Simulation summary

As2Nb3Te2 (P-3m1, no. 164) by optB86b-vdW -> formation energy from the elements -0.56 eV per atom
NdNbO4 (C2/c) by r2SCAN meta-GGA -> formation energy from the elements -3.40 eV per atom
BiO4Sc (P2/c, no. 13) by r2SCAN meta-GGA -> formation energy from the elements -2.14 eV per atom
AuSb2 (Pa-3) by r2SCAN meta-GGA -> formation energy from the elements -0.06 eV per atom; vs observed: formation enthalpy -4.65 kcal/mol (298 K)
Hf2S (P-3m1, no. 164), no spin by r2SCAN meta-GGA -> formation energy from the elements -1.15 eV per atom
CaAg6Mg2Ge4O12 (C2/m) by r2SCAN meta-GGA -> formation energy from the elements -1.67 eV per atom
Al2P2S2Si13 (P-4m2, no. 115) by HSE06+D3 -> formation energy from the elements -0.23 eV per atom
AgNa4O4P (P21/c, no. 14) by r2SCAN meta-GGA -> formation energy from the elements -1.83 eV per atom
Fe2O5Ti (P-1, no. 2) by r2SCAN+U -> formation energy from the elements -2.27 eV per atom; vs observed: Fe2O5Ti (pseudobrookite, Cmcm): formation enthalpy -1753.5 kJ/mol (298 K)
orthorhombic O2Re by r2SCAN+rVV10 -> formation energy from the elements -1.69 eV per atom; vs observed: formation enthalpy -445.2 kJ/mol (at 298 K, by a solid-electrolyte electrochemical cell)
Sr5P3H (P63/mcm) by r2SCAN+rVV10 -> formation energy from the elements -1.22 eV per atom
O4SrW (I41/amd, no. 141) by r2SCAN meta-GGA -> formation energy from the elements -2.84 eV per atom; vs observed: O4SrW (I41/a): formation enthalpy -1639 kJ/mol (298 K, Barin's thermochemical tables)
Cs2STe2 (Pnma, no. 62) by r2SCAN+rVV10 -> formation energy from the elements -0.97 eV per atom
GaGe3Na (Pnma, no. 62) by rev-vdW-DF2 -> formation energy from the elements -0.10 eV per atom
Ga8Ge (Fmmm, no. 69) by r2SCAN meta-GGA -> formation energy from the elements 0.14 eV per atom
At6Li3Lu (C2, no. 5) by r2SCAN+rVV10 -> formation energy from the elements -1.18 eV per atom
AlAsSeZn (Pmm2, no. 25) by r2SCAN meta-GGA -> formation energy from the elements -0.70 eV per atom
AgKO14Si4Ta2 (P21, no. 4) by r2SCAN meta-GGA -> formation energy from the elements -2.82 eV per atom
Se2TeTh (Pm, no. 6) by vdW-DF-cx -> formation energy from the elements -1.26 eV per atom
Mg13O14 (R-3, no. 148) by r2SCAN meta-GGA -> formation energy from the elements -2.78 eV per atom
LaLiO6Pt2 (Pmn21, no. 31) by r2SCAN meta-GGA -> formation energy from the elements -1.55 eV per atom
Ge3SiO8 (P-421m) by r2SCAN meta-GGA -> formation energy from the elements -2.06 eV per atom
Bi3NaS4 (Pm-3m, no. 221) by r2SCAN+rVV10 -> formation energy from the elements -0.48 eV per atom
O4TeZn2 (P213, no. 198) by HSE06 hybrid DFT -> formation energy from the elements -1.25 eV per atom